Simulation summary

formula	space group	system	method	remark	result	expt.
copper zinc oxide Cu2Zn3O5	R3m	-	GGA-PBE	-	ΔHf -1.02 eV/atom	-
scandium indium nitride ScInN2	R-3m	(0001)-plane biaxial strain: +2.4%	r²SCAN	-	calculated band gap Eg 2.35 eV	-
tantalum germanide TaGe	F-43m	at a pressure of 4 GPa	GGA-PBEsol	-	cell volume per atom 23.2 Å^3/atom	-
vanadium tantalum oxide VTaO4	Cmmm	at a pressure of 15 GPa	PW91	-	calculated band gap Eg 0.00 eV	-
CO2 (carbon dioxide)	P6422	-	SevenNet-l3i5 (machine-learned potential)	-	ΔHf -0.60 eV/atom	-
intermetallic AuIn4	I4/mmm	-	GGA-PBEsol	-	electronic density of states near the Fermi level (within about 0.2 eV) 0.403 states/eV per atom	-
tungsten molybdenum oxide WMoO6	P4cc	at a pressure of 7.5 GPa	GGA-PBE	-	calculated smallest direct gap 0.995 eV	-
chalcopyrite ZnSnP2	I-42d	-	GGA-PBEsol	-	a-axis length 5.623 Å; cell parameter along the c axis 11.28 Å; ρ_calc 4.581 g cm⁻³; mean nearest-neighbour (NN) spacing 2.401 Å; minimum distance from Sn to its nearest neighbors 2.518 Å; first-shell Sn bond distance (max.) 2.518 Å	a = 5.65, c = 11.3 Å, density 4.53 g/cm³ (chalcopyrite, from lattice constants)
ferroelectric orthorhombic hafnia	-	-	SevenNet-l3i5 (machine-learned potential)	-	cell volume per atom 11.3 Å^3/atom	HfO2 (P21/c): volume 11.53 Å³/atom (diffraction)
barium platinum silicide BaPtSi	P213	-	GGA-PBEsol	-	calculated band gap Eg 0.00 eV	-
hexagonal rubidium antimonide	P63/mmc	under uniaxial strain of -4.5% in the [1-100] direction	GGA-PBEsol	-	lowest ω_opt(Γ) (< 0 if imaginary) 28.89 cm^-1	-
B2 MgSc	-	-	PBEsol+U	-	electronic density of states near the Fermi level (within about 0.2 eV) 1.239 states/eV per atom; average band velocity magnitude at EF 3.064 10⁵ m/s	-
SnPtS4	C2/m	+3% biaxial strain in the (001) plane, other dimensions held	PBE+D3(BJ)	without LO-TO splitting	highest-frequency Γ mode without LO–TO splitting 323 cm^-1	-
purple gold (AuAl2)	-	under uniaxial strain of -0.5% in the [111] direction	PET-OMAD-S (machine-learned potential)	without LO-TO splitting	highest-frequency Γ mode without LO–TO splitting 262 cm^-1	-
WSiAs	P4/nmm	-	LDA	-	electronic density of states near the Fermi level (within about 0.2 eV) 0.509 states/eV per atom	-
NaCl-type gallium(III) arsenide	-	-	PET-OMAD-S (machine-learned potential)	-	bulk elastic modulus 76 GPa	GaAs (cubic, F-43m): bulk modulus 75 GPa